[HSE06@PBE] HInO2(100) surface (space group Pmn2_1, No. 31), 16.7 Å thick film: ionization potential = 7.75 eV
[PBE] cubic rubidium zinc fluoride, point defect Al_Zn, sublattice concentration 1/8 (remark: doubtful): cell spin magnetic moment = 0.360 μB, largest local magnetic moment (spin contribution) = 0.010 μB
[PET-OMat-S (machine-learned potential)] Bi3SbTe6 (space group Cm, No. 8) (remark: doubtful: it includes the strain energy of another functional's geometry): formation energy from the elements = -0.18 eV/atom
[PBEsol] Y15TiN16 (space group Fmm2, No. 42): calculated max. energy gap near EF = 0.229 eV, calculated E_gap (HOMO-LUMO) = 0.000 eV
[HSE06] Li2Sb2Se3S (space group P1, No. 1): calculated E_gap = 0.00 eV
[PBE] In2PSb (space group R3m, No. 160), point defect Pb_In (next to 3 P and 1 Sb), sublattice concentration 1/14: cell parameter a = 4.481 angstrom, c = 21.92 angstrom, average distance from the dopant site to its 4 nearest neighbors = 2.893 angstrom, volumetric strain based on volume per atom = 1.556 %
[LDA] rhombohedral graphite (C) (space group R-3m), sheet, 2 layers (remark: doubtful): electron work function = 4.52 eV [observed: C (graphene, P63/mmc): work function 4.6 eV (monolayer)]
[PET-OMAD-S (machine-learned potential)] Ti2WSi2Ge4 (space group C2, No. 5): atomic volume = 14.7 Å3/atom
[TPSS] epsilon-tantalum nitride (space group P-62m, No. 189), point defect V_N^{0}, 36-site supercell: average DOS within approximately ±0.4 eV of the Fermi level = 0.191 states/eV per atom
[PBEsol] Ge3C (space group P-4m2), (100) surface, 12.7 Å film: surface energy = 0.73 J m-2
[revTPSS] LaOH (space group P4/nmm, No. 129), point defect N_O, with 12.5% nitrogen: cell spin magnetic moment = 1 μB, largest local magnetic moment (spin contribution) = 0.483 μB
[PBE] hcp cobalt(0001) surface, 12.1 Å thick film: electron work function = 4.96 eV [observed: work function 5.2 eV (single crystal, (0001) face, angle-resolved photoemission)]
[PBE] TiHf3C3N (space group R3m, No. 160): cell parameter a = 3.228 angstrom, c = 31.38 angstrom
[LDA] Re2AlB2 (space group Cmmm), neutral B vacancy, 25-atom cell: average DOS within approximately ±0.4 eV of the Fermi level = 0.298 states/eV per atom
[RPBE] V3NbO10 (space group Amm2, No. 38) (remark: doubtful): electron band mass = 1.50 m₀
[PET-OMat-S (machine-learned potential)] Ti8C5 (space group R-3m), neutral Ti interstitial, 26-atom cell, C-rich: ΔEf = 6.10 eV
[HSE06] Al3Sb2As (space group I-4m2, No. 119): calculated E_gap = 1.58 eV
[PBEsol] GeSi7 (space group P3m1, No. 156), point defect Bi_Ge, sublattice concentration 1/4: substitution energy E_sub = 1.57 eV
[r²SCAN] InGaAlN3 (space group Cm, No. 8), point defect V_Al^{0} (site 1 of 2), 24-site supercell: cell spin magnetic moment = 3 μB, largest local magnetic moment (spin contribution) = 0.639 μB
[LDA] Mg5S4Te (space group I-4m2, No. 119) (remark: doubtful: it includes the strain energy of another functional's geometry): formation energy from the elements = -1.36 eV/atom
[PET-OMat-S (machine-learned potential)] Li6O2ClBr (space group P4/mmm), neutral Cl-on-Br antisite, 40-atom cell, from the pure elements: ΔEf = -0.67 eV
[PBEsol] LiMgPtSn (space group F-43m), (110) surface, 9.1 Å film: electron work function = 3.67 eV
[LDA] sodium niobate(11-20) surface (space group R3c, No. 161), 8.1 Å thick film: average nearest-neighbor distance = 1.928 angstrom, distance between the top and bottom atomic planes of the slab = 8.816 angstrom, shortest interatomic contact = 1.724 angstrom
[PET-OMAD-S (machine-learned potential)] TaNbAsP (space group Imm2, No. 44): Hill-averaged shear modulus GH = 92.44 GPa, Hill-averaged Young's modulus = 236.2 GPa